First-principles data

Task: estimate the HSE06+D3(BJ) result for Mg2CdSn3O6 (P1).
Answer: calculated largest gap near E_F 2.541 eV and calculated gap between the highest occupied and lowest unoccupied levels 2.541 eV

Q: What does HSE06 hybrid DFT give for Bi incorporated on the Te sublattice in CsLaTe2 (P63/mmc) (Bi doping level: 6.25%)?
A: The calculated largest gap near E_F is 1.274 eV, the calculated gap between the highest occupied and lowest unoccupied levels is 0.000 eV, the M_tot per cell is 1 μB and the largest on-site spin moment is 0.342 μB.

Q: What does LAK give for a neutral Cs vacancy in Cs2AsBr5 (I4mm) (32-atom cell)?
A: The calculated largest gap near E_F is 2.831 eV and the calculated gap between the highest occupied and lowest unoccupied levels is 0.000 eV.

Q: What does HSE06 hybrid DFT give for grossite (CaAl4O7)?
A: The calculated largest gap near E_F is 5.818 eV and the calculated gap between the highest occupied and lowest unoccupied levels is 5.818 eV.

Q: What does HSE06 hybrid DFT give for P incorporated on the S sublattice (next to 2 Cd and 2 Zn) in Cd3Zn3S2Se4 (Pm) (1 out of 4)?
A: The calculated largest gap near E_F is 1.621 eV and the calculated gap between the highest occupied and lowest unoccupied levels is 0.000 eV.

Task: estimate the HSE06 hybrid DFT result for Pb2SnBr6 (R-3m).
Answer: calculated largest gap near E_F 2.863 eV and calculated gap between the highest occupied and lowest unoccupied levels 2.863 eV

Q: What does HSE06+D3(BJ) give for a neutral Te-on-I antisite in ScTeI (P3m1) (cell size N_atoms = 27)?
A: The calculated largest gap near E_F is 1.743 eV and the calculated gap between the highest occupied and lowest unoccupied levels is 0.000 eV.

Task: estimate the HSE06 hybrid DFT result for Al incorporated on the Zn sublattice in ordered Mg0.375Cd0.375Zn0.25O (C2/m) (1 out of 4).
Answer: calculated largest gap near E_F 2.391 eV and calculated gap between the highest occupied and lowest unoccupied levels 0.000 eV

Task: estimate the HSE06 hybrid DFT result for AlNbO4 (F-43m).
Answer: calculated largest gap near E_F 6.577 eV and calculated gap between the highest occupied and lowest unoccupied levels 6.577 eV

Q: What does LMBJ give for Tl substituting for In in Na3Ca3InP4 (P63mc) (1 in 4)?
A: The calculated largest gap near E_F is 1.699 eV and the calculated gap between the highest occupied and lowest unoccupied levels is 1.699 eV.

Q: What does HSE06 hybrid DFT give for ZrPtS3Te (P3m1)?
A: The calculated largest gap near E_F is 0.553 eV and the calculated gap between the highest occupied and lowest unoccupied levels is 0.553 eV.

Task: estimate the rMS-RPBEl result for Si incorporated on the Al sublattice (next to 2 As and 2 P) in ordered In0.75Al0.25P0.625As0.375 (P1) (1 out of 4).
Answer: calculated largest gap near E_F 0.789 eV and calculated gap between the highest occupied and lowest unoccupied levels 0.000 eV

Q: What does GGA-PBEsol give for a neutral Sc-on-In antisite (site 1 of 2) in ScIn2N3 (P3m1) (cell size N_atoms = 24)?
A: The calculated largest gap near E_F is 0.972 eV and the calculated gap between the highest occupied and lowest unoccupied levels is 0.972 eV.

Task: estimate the DD-PBE0 result for a neutral Al vacancy defect in RbKAlF5 (Pmmm) (cell size N_atoms = 32).
Answer: calculated largest gap near E_F 5.425 eV, calculated gap between the highest occupied and lowest unoccupied levels 2.470 eV, M_tot per cell 3 μB and largest on-site spin moment 0.756 μB

Q: What does HSE06+D3(BJ) give for a neutral Cu interstitial in MgSnO2 (Aem2) (cell size N_atoms = 32)?
A: The calculated largest gap near E_F is 1.099 eV and the calculated gap between the highest occupied and lowest unoccupied levels is 0.000 eV.

Task: estimate the HSE06 hybrid DFT result for Rh incorporated on the Cu sublattice in CuBC4N4 (P-43m) (1 out of 4).
Answer: calculated largest gap near E_F 3.947 eV and calculated gap between the highest occupied and lowest unoccupied levels 3.947 eV

Q: What does HSE06 hybrid DFT give for S incorporated on the Se sublattice (next to 2 Al) in LaAlSe3 (C2/m) (1 out of 18)?
A: The calculated largest gap near E_F is 1.968 eV and the calculated gap between the highest occupied and lowest unoccupied levels is 1.968 eV.

Q: What does TM give for In2AlP3 (Pm)?
A: The calculated largest gap near E_F is 1.458 eV and the calculated gap between the highest occupied and lowest unoccupied levels is 1.458 eV.

Task: estimate the DD-RSH-CAM result for a neutral As-on-Al antisite (next to 1 As and 3 P) in GaAl6P4As3 (Imm2) (cell size N_atoms = 28).
Answer: calculated largest gap near E_F 0.591 eV and calculated gap between the highest occupied and lowest unoccupied levels 0.591 eV

In the lab, undoped SiC (β, sphalerite, F-43m) shows a band gap of 2.3 eV (298 K).
Q: What does r²SCANh give for S substituting for C in 3C-SiC (F-43m) (1 in 27)?
A: The calculated largest gap near E_F is 1.915 eV and the calculated gap between the highest occupied and lowest unoccupied levels is 0.364 eV.

Q: What does GGA-PBEsol give for Ga incorporated on the Cd sublattice (site 2 of 2) in Sc3Cd2InO8 (Cm) (Ga doping level: 12.5%)?
A: The calculated largest gap near E_F is 1.866 eV and the calculated gap between the highest occupied and lowest unoccupied levels is 0.000 eV.

When ZrSSe (alloy, P-3m1) is measured, the band gap is 1.32 eV (optical absorption).
Task: estimate the r²SCAN+D3(BJ) result for ZrSSe (P63mc).
Answer: calculated largest gap near E_F 1.003 eV and calculated gap between the highest occupied and lowest unoccupied levels 1.003 eV

Experiment gives undoped La3Au3Sb4 (I-43d) a band gap of 0.15 eV (polycrystal, optical reflectivity).
Q: What does HSE06 hybrid DFT give for P substituting for Sb in La3Au3Sb4 (I-43d) (1 in 16)?
A: The calculated largest gap near E_F is 0.938 eV and the calculated gap between the highest occupied and lowest unoccupied levels is 0.938 eV.

Task: estimate the rev-vdW-DF2 result for S incorporated on the Se sublattice (site 4 of 4) in ordered W0.75Mo0.25Se2 (P-6m2) (1 out of 24).
Answer: calculated largest gap near E_F 0.887 eV and calculated gap between the highest occupied and lowest unoccupied levels 0.887 eV

Q: What does sX-LDA give for Ga incorporated on the In sublattice in In2SSe2 (I41md) (1 out of 12)?
A: The calculated largest gap near E_F is 1.922 eV and the calculated gap between the highest occupied and lowest unoccupied levels is 1.922 eV.

Task: estimate the HSE06 hybrid DFT result for a neutral O vacancy defect (site 3 of 8) in ordered Mg0.375Cd0.125Zn0.5O (P3m1) (cell size N_atoms = 48).
Answer: calculated largest gap near E_F 2.155 eV and calculated gap between the highest occupied and lowest unoccupied levels 2.155 eV

Q: What does MS0 give for Cd5HgSe6 (Cm)?
A: The calculated largest gap near E_F is 0.632 eV and the calculated gap between the highest occupied and lowest unoccupied levels is 0.632 eV.

Task: estimate the HSE06 hybrid DFT result for In incorporated on the Zn sublattice in perovskite ZnGeO3 (Pnma) (1 out of 8).
Answer: calculated largest gap near E_F 3.370 eV and calculated gap between the highest occupied and lowest unoccupied levels 0.000 eV

Task: estimate the r²SCAN+D3(BJ)-ATM result for Ga7AlP7As (Cm).
Answer: calculated largest gap near E_F 1.754 eV and calculated gap between the highest occupied and lowest unoccupied levels 1.754 eV

Q: What does DFT-LDA give for Te incorporated on the Sb sublattice in Cs2AuSb (Cmcm) (1 out of 8)?
A: The calculated largest gap near E_F is 0.640 eV and the calculated gap between the highest occupied and lowest unoccupied levels is 0.000 eV.

Q: What does GGA-PBEsol give for Ti incorporated on the vanadium sublattice in K3VO8 (I-42m) (1 out of 4)?
A: The calculated largest gap near E_F is 1.645 eV and the calculated gap between the highest occupied and lowest unoccupied levels is 0.000 eV.

Task: estimate the HSE06 hybrid DFT result for Ti incorporated on the Sc sublattice (site 1 of 2) in Sc2GaAl3N6 (P4mm) (1 out of 8) (remark: doubtful: the k-mesh, or the interpolation on it, may be too coarse).
Answer: calculated largest gap near E_F 0.490 eV